Calculated properties

Formula; Space group; Case; Theory; Result; expt.
Hf5Pt(0 0 1) surface; No. 123; -; the study of adsorption in BEEF-vdW (on RPBE's structures); spread of the adsorption energy of O over BEEF-vdW's ensemble 0.36 eV; -
LiWO3; No. 161; -; r2SCAN+rVV10; "density 7.72 g/cm³; energy above competing phases 43 meV/atom; cohesive energy 6.02 eV/atom; states at Fermi level 0.27 per eV per atom"; -
Zr5S2(1 1 0) surface; No. 15; -; r2SCAN+rVV10; work function 3.1 eV; -
YThZn17; No. 160; -; DFT-r2SCAN; "shear modulus 66 GPa; Young's modulus 163 GPa"; -
barium polonide; No. 225; -; DFT-HSE06; formation energy -1.8 eV/atom; -
spinel iron(II) orthogermanate; -; -; DFT-HSE06; "calculated least direct gap 2.15 eV; density 5.52 g/cm³; energy above competing phases -26 meV/atom"; optical gap 2.3 eV (spinel, single crystal, approximate, optical absorption edge), density 5.55 g/cm³ (spinel)
Mg2Ni3Si; R-3m; (0001) surface, no spin; DFT-r2SCAN; surface energy 1.9 J/m2; -
Hf3Pd12Zn; No. 123; -; DFT-r2SCAN; formation energy -0.8 eV/atom; -
Sc3VO6; No. 148; -; DFT-HSE06; calculated band gap 2.9 eV; -
cadmium tetraphosphide; No. 14; -; DFT-HSE06; calculated band gap 0.9 eV; band gap 0.91 eV
Al11O15N(0 0 1) surface; No. 1; -; DFT-r2SCAN; surface energy 1.6 J/m2; -
Mg8NbPd40Sb7(0 0 1) surface; No. 139; -; DFT-r2SCAN; surface energy 1.5 J/m2; -
TeSeO4; Ima2; (110) surface; DFT-r2SCAN; surface energy 0.5 J/m2; -
RbInTe2; No. 140; temperature: 300, doping: 20; a constant relaxation time in r2SCAN with spin-orbit coupling; "Seebeck coefficient with 10²⁰ electrons per cm³ at 300 K from the bands alone -76 μV/K; Seebeck coefficient with 10²⁰ holes per cm³ at 300 K from the bands alone 144 μV/K"; -
Ba2SrWO6(10-11) surface; No. 148; -; DFT-r2SCAN; surface energy 1.1 J/m2; -
KAuS; No. 63; -; r2SCAN+rVV10; bulk modulus 22 GPa; -